Simulation summary

Experiment gives MnP (Pnma) a volume of 12.34 Å³/atom (diffraction). When orthorhombic MnP (Pnma) is calculated with r2SCAN, the volume is 12 A^3/atom.